{"compound": "Zr₂TiNb₆", "space_group": "Fmmm", "method": "PET-OMat-S (machine-learned potential)", "volume [Å³/atom]": 19.2}
{"compound": "CaCo2SiGe", "space_group": "I4mm", "method": "r2SCAN", "phonon-limited resistivity at 300 K [μΩ cm]": 12.6}
{"compound": "SiC (silicon carbide)", "space_group": "P3m1", "method": "PBEsol+D3(BJ)", "calculated smallest direct gap [eV]": 2.957, "measured": "SiC (3C, F-43m): smallest direct gap 6.0 eV (298 K)"}
{"compound": "In2PbBr2I2", "space_group": "C2/m", "system": "+1.6% biaxial strain in the (100) plane", "method": "r2SCAN", "energy relative to the unstrained cell [meV/atom]": 1.286, "mean in-plane stress, positive in tension [GPa]": 0.330}
{"compound": "Al₄AsP₃", "space_group": "P3m1", "method": "PET-OMat-S (machine-learned potential)", "elastic constant C44 [GPa]": 37.53, "Poisson's ratio (Hill average)": 0.259, "Vickers hardness (empirical estimate) [GPa]": 6.706, "longitudinal speed of sound in a polycrystal [km/s]": 7.159, "transverse speed of sound in a polycrystal [km/s]": 4.085, "elastic Debye temperature [K]": 486.0}
{"compound": "SrNiBr₆", "space_group": "R3̄m", "method": "LDA", "remark": "doubtful: it relaxed to a cell whose proportions differ from the given one's by over 8%; without LO-TO splitting", "highest zone-center phonon frequency [cm-1]": 269}
{"compound": "Cr₅Cu", "space_group": "P2/m", "method": "HSE06", "volume [Å³/atom]": 11.2}
{"compound": "LiAgAl₂S₄", "space_group": "I4̄2m", "method": "r2SCAN", "formation energy [eV/atom]": -1.19}
{"compound": "Ta₂WSi₆", "space_group": "C222", "method": "r2SCAN-L", "density of states within about 0.2 eV of the Fermi level [states/eV per atom]": 0.266}
{"compound": "Ca3Nb2O8", "space_group": "C2/m", "method": "r2SCAN0", "volume [Å³/atom]": 14.4}
{"compound": "PtSb₂ (platinum diantimonide)", "space_group": "Fm3̄m", "method": "PBEsol", "phonon-limited resistivity at 300 K [μΩ cm]": 14.3}
{"compound": "NaInZrSe3", "space_group": "P21/m", "system": "on the lattice of AgInZrSe3", "method": "HSE06", "calculated band gap [eV]": 1.21}
{"compound": "Y₂Mn₄SnSi₃", "space_group": "Amm2", "method": "PBEsol+DMFT", "largest lasting moment of a d shell in the paramagnet [μB]": 2.324, "largest instantaneous moment of a d shell [μB]": 2.856}
{"compound": "SnSiGe₂", "space_group": "P3m1", "system": "(0001) in-plane biaxial strain of +3%", "method": "WC", "density of states within about 0.2 eV of the Fermi level [states/eV per atom]": 0.086}
{"compound": "TaWV2S8", "space_group": "Pmm2", "system": "+2.4% biaxial strain in the (010) plane, other dimensions held", "method": "r2SCAN+D3(BJ)", "lowest optical phonon at the zone centre (negative if imaginary) [cm⁻¹]": 24.69}
{"compound": "A15 Nb₃Ir", "method": "PBEsol", "bulk modulus [GPa]": 241}
{"compound": "ZrRuNiMg", "space_group": "F4̄3m", "method": "r2SCAN+rVV10", "density of states within about 0.2 eV of the Fermi level [states/eV per atom]": 0.298, "mean Fermi velocity [10⁵ m/s]": 3.720, "Drude plasma energy (mean over directions) [eV]": 2.783, "resistivity times mean free path, ρλ (mean over directions) [10⁻¹⁶ Ω m²]": 25.13}
{"compound": "CaMn₂NAs", "space_group": "Cmcm", "method": "PBEsol+DMFT", "largest lasting moment of a d shell in the paramagnet [μB]": 2.236, "largest instantaneous moment of a d shell [μB]": 2.869}
{"compound": "Hf₂CAs", "space_group": "R3m", "method": "PBEsol", "lowest optical phonon at the zone centre (negative if imaginary) [cm⁻¹]": 136.3, "resistivity from phonons at 300 K (in the basal plane) [μΩ cm]": 40.37, "resistivity from phonons at 300 K (along c) [μΩ cm]": 54.25, "electron-phonon coupling constant λ": 1.065, "electrons' mean free path at 300 K [nm]": 2.794}
{"compound": "La₂Zn₂GeIn", "space_group": "Amm2", "method": "TM", "density of states within about 0.4 eV of the Fermi level [states/eV per atom]": 0.631}
{"compound": "NiB", "space_group": "C2/m", "method": "PET-OMat-S (machine-learned potential)", "volume [Å³/atom]": 8.9, "measured": "NiB (Cmcm): volume 8.02 Å³/atom (diffraction)"}
{"compound": "Mg₃VO₄", "space_group": "P2/c", "system": "-3.6% equibiaxial strain in (100), other strain components zero", "method": "r2SCAN", "remark": "without LO-TO splitting", "highest zone-center phonon frequency [cm-1]": 649}
{"compound": "CsNaMoCl₆", "space_group": "P312", "method": "MACE-MPA-0 (machine-learned potential)", "formation energy [eV/atom]": -1.49}
{"compound": "Tl₃AsO₄ (thallium(I) arsenate)", "space_group": "P6₃", "method": "PBEsol", "mean electronic relative permittivity": 4.723, "long-wavelength refractive index (mean over directions)": 2.173, "birefringence (extraordinary less ordinary index)": 0.052}